{"compound": "β-silver gallium oxide", "method": "hybrid DFT (HSE06)", "computed band-gap energy [eV]": 1.86, "experimental value": "band gap = 2.18 eV (β, cristobalite structure)"}
{"compound": "(110)-oriented TaRhCoZn surface", "space_group": "F-43m, No. 216", "system": "film thickness 8.5 Å", "method": "DFT (PBEsol)", "computed band-gap energy [eV]": 0.00}
{"compound": "(100)-oriented Cs2PbBr4 surface", "space_group": "C2/m, No. 12", "system": "film thickness 6.2 Å", "method": "HISS+SOC", "computed band-gap energy [eV]": 3.69}
{"compound": "Sr2Ag2Ge", "system": "(010)-oriented film, ≈12-Å-thick layer, indices in the ordered crystal's lattice basis", "method": "mBEEF", "computed band-gap energy [eV]": 0.00}
{"compound": "(11-20)-oriented SrRu2O6 surface", "space_group": "P-31m, No. 162", "system": "film thickness 5.2 Å", "method": "hybrid DFT (HSE06)", "computed band-gap energy [eV]": 0.98, "experimental value": "bulk SrRu2O6 (P-31m): band gap = 0.4 eV (single crystal, 10 K, Ru L3 RIXS)"}
{"compound": "Zr2PdH2", "system": "(100)-oriented film, ≈8 Å thick, H → Br substitution at the outermost H sites", "method": "DFT (PBEsol)", "computed band-gap energy [eV]": 0.00}
{"compound": "(010)-oriented CdHgZn3Te5 surface", "space_group": "Cm, No. 8", "system": "film thickness 6.6 Å", "method": "hybrid DFT (HSE06)", "computed band-gap energy [eV]": 2.23}
{"compound": "(001)-oriented germanium dioxide surface", "space_group": "C2/m, No. 12", "system": "film thickness 19.6 Å", "method": "hybrid DFT (HSE06)", "computed band-gap energy [eV]": 4.47, "experimental value": "bulk GeO2 (rutile, P42/mnm): band gap = 4.68 eV (10 K, optical absorption)"}
{"compound": "Rh5NiAl6", "space_group": "Immm, No. 71", "method": "HISS", "computed band-gap energy [eV]": 0.00}
{"compound": "Sr2CuP2O8", "space_group": "C2/m", "system": "(001) surface, 18.8 Å film", "method": "DFT (r2SCAN)", "remark": "not the ground state", "computed band-gap energy [eV]": 1.31}
{"compound": "Mg2Cd3S3Te2", "space_group": "R3m, No. 160", "method": "DFT (PBEsol)", "computed band-gap energy [eV]": 0.15}
{"compound": "(100)-oriented ScNiSi3 surface", "space_group": "Cmmm, No. 65", "system": "film thickness 5.7 Å", "method": "r2SCAN+rVV10", "computed band-gap energy [eV]": 0.00}
{"compound": "potassium germyl", "space_group": "P2_1/m, No. 11", "method": "hybrid DFT (HSE06)", "computed band-gap energy [eV]": 3.18}
{"compound": "rhombohedral BaBiO3", "space_group": "R-3", "method": "HSEsol", "computed band-gap energy [eV]": 0.98}
{"compound": "CrSbSe", "space_group": "P2_13, No. 198", "method": "MGGAC", "computed band-gap energy [eV]": 1.00}
{"compound": "KTaO3", "space_group": "C2/c", "system": "(001) surface, 10.5 Å film", "method": "HISS", "computed band-gap energy [eV]": 6.00, "experimental value": "bulk KTaO3 (perovskite, Pm-3m): band gap = 3.6 eV"}
{"compound": "Mg3RhCu2", "space_group": "P-3m1", "method": "hybrid DFT (HSE06)", "computed band-gap energy [eV]": 0.00}
{"compound": "Y8Cu5AuZn2", "space_group": "I4/mmm, No. 139", "method": "HISS", "computed band-gap energy [eV]": 0.00}
{"compound": "Cs3AuGe4", "space_group": "Pmmn", "system": "(100) surface, 7.1 Å film", "method": "hybrid DFT (HSE06)", "computed band-gap energy [eV]": 1.12}
{"compound": "FeCo4", "space_group": "P-3m1", "system": "(10-11) surface, 8.5 Å film", "method": "hybrid DFT (HSE06)", "computed band-gap energy [eV]": 0.00}
{"compound": "Hf3RhCo2Al3", "space_group": "P-62m", "system": "(10-10) surface, 11.9 Å film", "method": "DFT (r2SCAN)", "computed band-gap energy [eV]": 0.00}
{"compound": "(10-11)-oriented SrMn2F6 surface", "space_group": "P-31m, No. 162", "system": "film thickness 10.5 Å", "method": "DFT (PBEsol)", "computed band-gap energy [eV]": 1.85}
{"compound": "sodium ozonide", "space_group": "Imm2, No. 44", "method": "HISS", "computed band-gap energy [eV]": 0.00}
{"compound": "(110)-oriented MgZnSe2 surface", "space_group": "Pna2_1, No. 33", "system": "film thickness 10.7 Å", "method": "r2SCAN+rVV10", "computed band-gap energy [eV]": 2.51}